orthorhombic Co3Ni2Si10 (Immm), uniaxial strain ε = -1.2% along [100] by PET-OMat-S (machine-learned potential) => mean atomic volume 12.9 A^3/atom
ZnO (P42/mnm) by rigid-ion Morse (force field) => mean atomic volume 12.1 A^3/atom; vs expt.: ZnO (P63mc): volume = 11.90 Å³/atom (293 K, diffraction)